Calculated properties

Task: estimate the GGA-PBEsol result for Ba2Ag intermetallic (I4/mcm).
Answer: volume 40.4 Å³ per atom

Q: What does PET-OMat-S+D3(BJ) (machine-learned potential) give for Ga3PSb2 (P3m1)?
A: The volume is 25.8 Å³ per atom.

In experiments on ZrBa2O4 (I4/mmm) at ambient pressure, the volume is 17.16 Å³/atom (diffraction).
Q: What does r2SCAN meta-GGA give for Ruddlesden-Popper ZrBa2O4 (I4/mmm) (at 3 GPa)?
A: The volume is 16.5 Å³ per atom.

Q: What does r2SCAN meta-GGA give for MoB3 (R-3m) (+0.8% biaxial strain in the (0001) plane)?
A: The volume is 9.2 Å³ per atom.

Experiment gives unstrained ZnS (F-43m) a volume of 19.09 Å³/atom (diffraction).
Q: What does vdW-DF3-opt1 give for cubic ZnS (-0.8% biaxial strain in the (110) plane)?
A: The volume is 19.1 Å³ per atom.

Task: estimate the r2SCAN+SOC result for Mg3Ca intermetallic (I4/mmm).
Answer: volume 26.9 Å³ per atom

Task: estimate the PET-OMat-S (machine-learned potential) result for Ga2NP (P3m1).
Answer: volume 16.1 Å³ per atom

Q: What does r2SCAN meta-GGA give for Rh3Ni2 (C2/m)?
A: The volume is 12.5 Å³ per atom.

Task: estimate the GGA-PBEsol result for RuPd2NiGe2 (P-4m2).
Answer: volume 14.1 Å³ per atom

Task: estimate the r2SCAN+D4 result for BiSeBr (P6_3mc).
Answer: volume 32.0 Å³ per atom

Task: estimate the r2SCAN+D3(BJ) result for InAlPAs (Pmm2) (+1.5% uniaxial strain along [001]).
Answer: volume 24.0 Å³ per atom

Task: estimate the rVV10 result for Bi2AsPSe8 (P1).
Answer: volume 28.6 Å³ per atom